1. FeLaSi (P4/nmm, tetragonal), Ni-on-Fe substitution (NiFe), 1/8 substitution: PBE unit-cell edge length a 4.066 Å, lattice constant c 7.289 Å, average distance from the impurity site to the 4 nearest atoms 2.377 Å, atomic volume change ΔΩ/Ω_0 -0.062 %
2. TaW2C3 (P-6m2), (11-20) surface, 5.9 Å film: PET-OMat-S (machine-learned potential) γ_surf 3.3 J/m²
3. ZrGe3Si2N8 (R-3m), Se substituting for N (next to 1 Si), 1 in 16: PBEsol unit-cell edge length a 6.027 Å, lattice constant c 14.44 Å, average distance from the dopant site to its nearest neighbor 2.209 Å, atomic volume change ΔΩ/Ω_0 6.402 %
4. NiPdGeSi(100) surface (Pmn21, orthorhombic), thickness t = 5.2 Å: MACE-MPA-0 (machine-learned potential) γ_surf 1.3 J/m²
5. Bi2Sb2Se3Te3 (P1, triclinic): PBE+D3(BJ) unit-cell edge length a 4.206 Å, length of lattice vector b 7.282 Å, lattice constant c 10.02 Å
6. LaIn3 (Pm-3m), (111) surface, 11.1 Å film: PBE+D3(BJ) E_vac − E_F 3.5 eV
7. Fe2SSe (P4mm, tetragonal): LDA N(E) within ~0.2 eV of E_F 0.646 states/eV per atom, mean magnitude of the group velocity on the Fermi surface 2.784 10⁵ m/s
8. B2NAs(010) surface (C2/m, monoclinic), thickness t = 5.3 Å: r2SCAN electron affinity (EA) 5.1 eV
9. alpha-CrSr2O4 (I4/mmm, tetragonal): PET-OMat-S (machine-learned potential) volume 13 Å³/atom; vs experiment: CrSr2O4 (Pna21): volume 14.80 Å³/atom (diffraction)
10. Sn2S3Se (Pm), sheet, 1 layer: PBE+D3(BJ) cleavage energy 0.3 J/m²
11. MnRu3 (P63/mmc), neutral Ru-on-Mn antisite, 24-atom cell, Mn-rich: PET-OMat-S (machine-learned potential) defect formation enthalpy ΔH_f 0.1 eV
12. B20 nickel monosilicide(001) surface, thickness t = 6.8 Å: r2SCAN (remark: doubtful: it includes the strain energy of another functional's geometry) γ_surf 1.0 J/m²
13. NbTaSc2O8 (I-4, tetragonal): PBE calculated bandgap 3.4 eV
14. Pt4SeS3Te4, 2D form: PBE electron effective mass m* 1.24 m_e
15. Zr3TiGe4Si4 (C222): r2SCAN E_f -0.5 eV/atom
16. Janus SnSSe (P3m1), sheet, 1 layer: LDA calculated bandgap 0.8 eV; vs experiment: SnSSe (alloy, P-3m1): band gap 1.59 eV (nanostructure, diffuse reflectance)